{"formula": "trigonal OsNb2", "sg": "P-3m1, trigonal", "xc": "LDA", "mean atomic volume [Å³/atom]": 15.9}
{"formula": "tetragonal GaLa3O", "sg": "P4/mmm, tetragonal", "xc": "MACE-MPA-0 (machine-learned potential)", "remark": "doubtful: it relaxed to a cell whose proportions differ from the given one's by over 8%", "mean atomic volume [Å³/atom]": 24.3}
{"formula": "tetragonal Ru5TaSi4", "sg": "P4/mmm, tetragonal", "case": "at 2 GPa", "xc": "PBEsol", "mean atomic volume [Å³/atom]": 12.8}
{"formula": "monoclinic CaBa2B2SeS5", "sg": "Cm, monoclinic", "xc": "r2SCAN", "mean atomic volume [Å³/atom]": 24.7}
{"formula": "Cu3AsS4", "sg": "P-43m", "case": "+2.4% biaxial strain in the (001) plane", "observed": "unstrained Cu3AsS4 (Pmn21): volume 18.37 Å³/atom (diffraction)", "xc": "HSE06", "mean atomic volume [Å³/atom]": 18.8}
{"formula": "tetragonal Cu4Li2Pt", "sg": "I4/mmm, tetragonal", "xc": "r2SCAN+SOC", "mean atomic volume [Å³/atom]": 13.5}
{"formula": "Pd2InHf", "sg": "Cmmm", "xc": "MS0", "mean atomic volume [Å³/atom]": 17.7}
{"formula": "orthorhombic ZnAu2CaSr", "sg": "Imm2, orthorhombic", "xc": "MS-PBEl", "mean atomic volume [Å³/atom]": 24.9}
{"formula": "tetragonal B5N2P2As", "sg": "I-4m2, tetragonal", "case": "at 7.5 GPa", "xc": "PBEsol", "mean atomic volume [Å³/atom]": 9.2}
{"formula": "orthorhombic Sn2Cs2Cl5I", "sg": "Amm2, orthorhombic", "case": "(001) in-plane biaxial strain of -2%", "xc": "mBEEF", "mean atomic volume [Å³/atom]": 37.2}
{"formula": "orthorhombic TaZrSi", "sg": "Imma, orthorhombic", "xc": "r2SCAN", "mean atomic volume [Å³/atom]": 17.8}
{"formula": "WFe3Si2", "sg": "P4/mmm", "case": "+0.75% uniaxial strain along [100]", "xc": "r2SCAN", "mean atomic volume [Å³/atom]": 11.1}
{"formula": "orthorhombic Zn4CdS4Se", "sg": "Imm2, orthorhombic", "xc": "r2SCAN", "mean atomic volume [Å³/atom]": 21.3}
{"formula": "rhombohedral TiHfNS", "sg": "R3m, rhombohedral", "xc": "vdW-DF3-opt1", "mean atomic volume [Å³/atom]": 13.0}
{"formula": "cubic MgBa2SbO6", "sg": "Fm-3m, cubic", "xc": "r2SCAN", "mean atomic volume [Å³/atom]": 13.8}
{"formula": "tetragonal GaZnAu2La", "sg": "I-4m2, tetragonal", "xc": "optB86b-vdW", "mean atomic volume [Å³/atom]": 21.0}